Computed values

orthorhombic magnesium silicon nitride, biaxially strained by +0.75% in the (100) plane
functional: PBEsol
V/N: 11 Å³/atom

NaHgSbS4 [I-4]
functional: r2SCAN
min. optical phonon freq. at Γ (imag. as negative): 35.84 cm⁻¹
mean clamped-ion dielectric constant: 4.678
long-wavelength index of refraction (isotropic average): 2.163
birefringence (ne − no): 0.017

MnAu5 [P-62m]
functional: PBEsol
near-Fermi-level density of states (DOS, window half-width ≈ 0.2 eV): 0.435 states/eV per atom
spin polarisation in the vicinity of the Fermi level: -30.87 %
maximum site-projected spin moment: 4.091 μ_B

GaN [R3m], at 5 GPa
functional: GFN1-xTB (tight binding)
V/N: 12 Å³/atom
measured: GaN (P63mc) at ambient pressure: volume = 11.52 Å³/atom (diffraction)

Sn4CdSTe4 [R3m]
functional: r2SCAN
ΔEf: -0.3 eV/atom

HfTaWMo [Pmmm], constrained to the TiTaWMo lattice
functional: HSEsol
remark: without LO-TO splitting
highest phonon wavenumber at q = 0 (without LO–TO splitting): 236 cm⁻¹

Ti6SnPb [Amm2]
functional: r2SCAN
Pb–neighbour distance averaged over the 12 closest atoms: 2.963 Å

Ti2SeS [Imma]
functional: PET-OMat-S (machine-learned potential)
remark: without LO-TO splitting
highest phonon wavenumber at q = 0 (without LO–TO splitting): 321 cm⁻¹

Ca3S2Te [P-3m1]
functional: PET-OMat-S (machine-learned potential)
ΔEf: -2.0 eV/atom

LaAgTe [P4/nmm], +1.5% strain along [100], no Poisson relaxation
functional: PET-MAD-S 1.6 (machine-learned potential)
remark: without LO-TO splitting
highest phonon wavenumber at q = 0 (without LO–TO splitting): 128 cm⁻¹

AuCoPd2As2 [P-4m2]
functional: HSE06
near-Fermi-level density of states (DOS, window half-width ≈ 0.2 eV): 0.361 states/eV per atom
spin polarisation in the vicinity of the Fermi level: 0.42 %
maximum site-projected spin moment: 2.369 μ_B

TiPdAl [P63/mmc], biaxially strained by -1% in the (0001) plane
functional: EAM (force field)
V/N: 17 Å³/atom

LiF2 [P-1]
functional: SevenNet-l3i5 (machine-learned potential)
V/N: 12 Å³/atom

orthorhombic CsPbBr3 [Pnma], -0.8% uniaxial strain along [001]
functional: PBEsol
calculated smallest valence-to-conduction band gap at the same k-point: 2.844 eV

ZnIn2S2TeSe [P1]
functional: r²SCAN0
calculated band-gap energy: 2.8 eV

Fe3PbSi2 [P-6m2]
functional: HSE06
magnetic moment: 1.3 μB/atom

Na2AcLuSe4 [P2/m]
functional: r2SCAN
min. optical phonon freq. at Γ (imag. as negative): 49.33 cm⁻¹
mean clamped-ion dielectric constant: 5.213
long-wavelength index of refraction (isotropic average): 2.283

Zr3Pd4Bi4 [I-42m]
functional: HSE06
calculated band-gap energy: 0.6 eV

Mo2PtB2 [Immm]
functional: PBEsol
V/N: 11 Å³/atom

Pt5Au [P4/mmm], biaxially strained by -1.2% in the (001) plane
functional: optB88-vdW
near-Fermi-level density of states (DOS, window half-width ≈ 0.2 eV): 1.510 states/eV per atom
average in-plane stress (tensile positive): -2.245 GPa

Ti3ZnAl2 [Cmmm]
functional: PBEsol
min. optical phonon freq. at Γ (imag. as negative): 160.8 cm⁻¹
λ: 0.400
300 K electron mean free path: 4.435 nm

yttrium niobate [P2/c]
functional: PBEsol
directional harmonic mean hole mass ⟨1/mh*⟩⁻¹: 1.717 m₀
G_VRH: 69.92 GPa
Young's modulus (Voigt–Reuss–Hill average): 183.2 GPa
relative energy E_rel (reference: I41/a structure): -5.89 meV per atom
isotropic Poisson ratio (VRH): 0.310

HgO [P3221], +0.8% uniaxial strain along [0001]
functional: B3PW91
calculated band-gap energy: 3.0 eV
measured: unstrained HgO (Pnma): band gap = 2.19 eV (photoconductivity)

ferroelectric LiNbO3 [R3c]
functional: MACE-MPA-0 (machine-learned potential)
V/N: 11 Å³/atom
measured: volume = 10.62 Å³/atom (300 K, diffraction)

Au3SiF7 [Cm]
functional: LDA
remark: doubtful: it includes the strain energy of another functional's geometry
ΔEf: -1.7 eV/atom

SrPbAlNbO6 [F-43m]
functional: WC
remark: doubtful: it includes the strain energy of another functional's geometry
ΔEf: -2.7 eV/atom

Sr3NF3 [P21/m]
functional: PBEsol+D3
CBM effective mass: 0.44 m₀

ScBiO3 [Cc], +3% biaxial strain in the (100) plane
functional: PET-OMat-S (machine-learned potential)
E_strain: 12.63 meV per atom
average in-plane stress (tensile positive): 4.589 GPa

zircon-type lutetium phosphate, +3% strain along [001], no Poisson relaxation
functional: PBEsol
E_strain: 11.35 meV per atom
uniaxial normal stress (compression negative): 10.18 GPa

ordered Hf0.5Zr0.5TiAs [I4mm], pressurized to 2.5 GPa
functional: LDA
near-Fermi-level density of states (DOS, window half-width ≈ 0.2 eV): 0.497 states/eV per atom

Cs3At2IBr3Cl3 [Cm], constrained to the Fr3At2IBr3Cl3 lattice
functional: HSE06
calculated band-gap energy: 3.0 eV

Cu2CdSiSe2Te2 [Fmm2]
functional: PBEsol
G_VRH: 23.43 GPa
Young's modulus (Voigt–Reuss–Hill average): 62.34 GPa
isotropic Poisson ratio (VRH): 0.330
longitudinal wave velocity of the polycrystalline aggregate: 4.015 km s⁻¹
polycrystalline shear wave velocity: 2.020 km s⁻¹